First-principles data

Rb2Cu2STe [Amm2], +3% uniaxial strain along [010] | PET-MAD-S 1.6 (machine-learned potential) | volume 35 Å3/atom
C4H3F2N [Pbca], at 3 GPa | r2SCAN+D3(BJ) | volume 9 Å3/atom; vs lab value: C4H3F2N (Pbca) at ambient pressure: volume = 10.40 Å³/atom (120 K, diffraction)
Co6CuAu [P2/m] | PBEsol | volume 11 Å3/atom
C14H12N2O4 [P-1] | r2SCAN+D4 | volume 9 Å3/atom; vs lab value: volume = 9.71 Å³/atom (173 K, diffraction)
ordered Ti0.5Zr0.5SSe [P-3m1] | vdW-DF-cx | volume 21 Å3/atom
Ca5P8 [C2/m], +2% biaxial strain in the (001) plane | HSE06 | volume 23 Å3/atom
dicobalt carbide [Pnnm], -1.5% uniaxial strain along [100] | PBEsol | volume 9 Å3/atom; vs lab value: unstrained Co2C (Pnnm): volume = 9.38 Å³/atom (diffraction)
WPd7Pt [Imm2] | PBEsol | volume 15 Å3/atom
germanium dibromide [P6_3mc] | r2SCAN+rVV10 | volume 29 Å3/atom; vs lab value: GeBr2 (P21/c): volume = 30.49 Å³/atom (diffraction)
HfGeSi2O8 [P3], +0.8% biaxial strain in the (0001) plane | PBEsol | volume 19 Å3/atom
MgIr2Sn2 [P-3m1] | SevenNet-l3i5 (machine-learned potential) | volume 20 Å3/atom
sulfur [P2_1/c] | rev-vdW-DF2 | volume 25 Å3/atom; vs lab value: S (Fddd): volume = 25.52 Å³/atom (diffraction)